tetragonal CoPd$_{8}$ (I4/mmm, no. 139) / MACE-MPA-0 (machine-learned potential) / elastic constant C44 87.87 GPa / Poisson's ratio (Hill average) 0.337 / longitudinal speed of sound in a polycrystal 4.521 km/s / transverse speed of sound in a polycrystal 2.240 km/s / elastic Debye temperature 303.2 K
(110)-oriented monoclinic Rb$_{3}$BAs$_{2}$ surface (C2/c, no. 15), d$_{slab}$ = 13.0 Å / hybrid DFT (HSE06) / mean distance to the nearest neighbour 2.591 Å / distance between the film's outermost nuclei 11.36 Å / shortest distance between two atoms 1.863 Å
rhombohedral Al$_{2}$PSb (R$\bar{3}$m, no. 166) / DFT (r2SCAN) / density of states within about 0.4 eV of the Fermi level 0.316 states/eV per atom
cubic Nb$_{4}$CoIr$_{3}$Pb$_{4}$ (P$\bar{4}$3m, no. 215) / DFT (r2SCAN) / theoretical band gap 1.03 eV
Be2Zr (P6/mmm) / hybrid DFT (HSE06) / density of states within about 0.2 eV of the Fermi level 0.463 states/eV per atom / mean Fermi velocity 5.679 10⁵ m/s
(010)-oriented monoclinic Y$_{6}$P$_{5}$As surface (C2/m, no. 12), d$_{slab}$ = 11.9 Å / DFT (PBEsol) / theoretical band gap 0.00 eV
MgYSc4 (P4/mmm), (101) surface, 9.6 Å film / hybrid DFT (HSE06) (remark: doubtful: it includes the strain energy of another functional's geometry) / surface energy 1.10 J/m2
monoclinic Ag$_{3}$Al$_{5}$ (P2/m, no. 10) / optB88-vdW / density of states within about 0.4 eV of the Fermi level 0.306 states/eV per atom
orthorhombic Sc$_{2}$IrPd$_{3}$Si$_{4}$ (C222, no. 21), In$_{Pd}$ (4-fold site), 1 of 9 replaced / PET-OMat-S (machine-learned potential) / substitution energy 2.48 eV
W2Ir9Pt (P4/mmm), neutral W vacancy, 48-atom cell / DFT (r2SCAN) / density of states within about 0.4 eV of the Fermi level 0.725 states/eV per atom
rhombohedral Zr$_{3}$TiNb$_{3}$N$_{8}$ (R$\bar{3}$m, no. 166), Vac$_{N}^{0}$ (6-fold site), 30-atom supercell / hybrid DFT (HSE06) (remark: doubtful: the cells may differ in a second way, such as a distortion that only some of them made, so their differences needn't come from the stated change) / density of states within about 0.4 eV of the Fermi level 0.281 states/eV per atom
delta-Al$_{3}$Ni$_{2}$, Sc$_{Al}$ (6-fold site), 1 of 18 replaced / hybrid DFT (HSE06) / density of states within about 0.4 eV of the Fermi level 0.235 states/eV per atom
FePt3 (P4/mmm) / MVS / density of states within about 0.4 eV of the Fermi level 0.744 states/eV per atom / largest spin moment on one atom 3.567 μB; vs experiment: FePt3 (phase not stated): ordered moment 3.3 μB (for Fe)
tetragonal Ta$_{2}$Se (P4/nmm, no. 129), Zr$_{Ta}$ (14-fold site), 1 of 16 replaced / r2SCAN+D3(BJ) / substitution energy 0.10 eV
L10 CoPt (P4/mmm, no. 123) / DFT (PBEsol) (remark: doubtful) / magnetocrystalline anisotropy (positive for an easy axis) 0.694 meV/atom / magnetocrystalline anisotropy per volume (positive for an easy axis) 8.611 MJ/m³; vs experiment: magnetic anisotropy constant 4.9 MJ/m³
hexagonal ZrTi$_{6}$Sb$_{6}$ (P6/mmm, no. 191) / HISS / density of states within about 0.4 eV of the Fermi level 0.301 states/eV per atom
orthorhombic Y$_{6}$Co$_{2}$Zn (Immm, no. 71), Fe$_{Co}$ (9-fold site), 1 of 8 replaced / r2SCAN+rVV10 / density of states within about 0.4 eV of the Fermi level 0.959 states/eV per atom / spin polarisation near the Fermi level -17.38 % / net spin moment of the cell 2.054 μB / largest spin moment on one atom 2.371 μB
(11$\bar{2}$0)-oriented NiAs-type niobium(II) sulfide surface, d$_{slab}$ = 4.9 Å / SG4 (remark: doubtful: it includes the strain energy of another functional's geometry) / surface energy 1.40 J/m2
tetragonal HfNi$_{2}$ZnAl$_{4}$ (I4/mmm, no. 139), Ti$_{Hf}$, 1 of 4 replaced / optB88-vdW (remark: doubtful: it includes the strain energy of another functional's geometry) / substitution energy 0.21 eV
La2Rh3GaSi4 (P-4m2) / r2SCAN+SOC / density of states within about 0.4 eV of the Fermi level 0.527 states/eV per atom
(100)-oriented ThCr2Si2-type RbCo$_{2}$Se$_{2}$ surface, d$_{slab}$ = 7.6 Å / hybrid DFT (HSE06) / net magnetic moment 1.00 μB/atom
(110)-oriented tetragonal Zr$_{3}$Pd$_{5}$ surface (P4/mmm, no. 123), d$_{slab}$ = 7.3 Å / DFT (r2SCAN) / density of states within about 0.2 eV of the Fermi level 0.625 states/eV per atom
tetragonal Ti$_{2}$In$_{3}$ (P4/m, no. 83), Zr$_{Ti}$, 1 of 12 replaced / HISS / density of states within about 0.4 eV of the Fermi level 0.386 states/eV per atom
orthorhombic LaY$_{4}$Bi$_{4}$Sb (Immm, no. 71) / MACE-MPA-0 (machine-learned potential) / shear modulus (Hill average) 29.92 GPa / Young's modulus (Hill average) 75.15 GPa / highest zone-centre vibration of the computed cell 149.3 cm⁻¹ / energy of mixing from La5Bi4Sb and Y5Bi4Sb in the Immm structure 7.664 meV/atom / Poisson's ratio (Hill average) 0.256 / longitudinal speed of sound in a polycrystal 3.510 km/s
(110)-oriented cubic HfTiMoNi surface (F$\bar{4}$3m, no. 216), d$_{slab}$ = 4.4 Å / DFT (PBEsol) / surface energy 2.15 J/m2
In2PbF4 (I4/mmm), sheet, 3 layers / rVV10 / cleavage energy 0.46 J/m2
monoclinic hafnium triselenide (HfSe$_{3}$) (P2$_{1}$/m, no. 11) / vdW-DF-cx / density of states within about 0.4 eV of the Fermi level 0.125 states/eV per atom
fluorite-type PtSn2 (Fm-3m), Ga substituting for Pt, 1 in 8 / hybrid DFT (HSE06) (remark: doubtful) / substitution energy 2.57 eV
cubic HfGe (Fm$\bar{3}$m, no. 225) / MS2 / density of states within about 0.4 eV of the Fermi level 0.278 states/eV per atom
tetragonal LaRhP (I4$_{1}$md, no. 109), Cl$_{P}$, 1 of 10 replaced / DFT (r2SCAN) / substitution energy 0.63 eV
tetragonal Ag$_{3}$SiTe$_{4}$ (I$\bar{4}$2m, no. 121), As$_{Si}$, 1 of 5 replaced / DFT-LDA / density of states within about 0.4 eV of the Fermi level 0.499 states/eV per atom
cubic iron monoaluminide (FeAl) (Pm$\bar{3}$m, no. 221) / r2SCAN+rVV10 / density of states within about 0.4 eV of the Fermi level 1.027 states/eV per atom / spin polarisation near the Fermi level -79.07 % / largest spin moment on one atom 0.871 μB; vs experiment: ordered moment 0 μB (for Fe)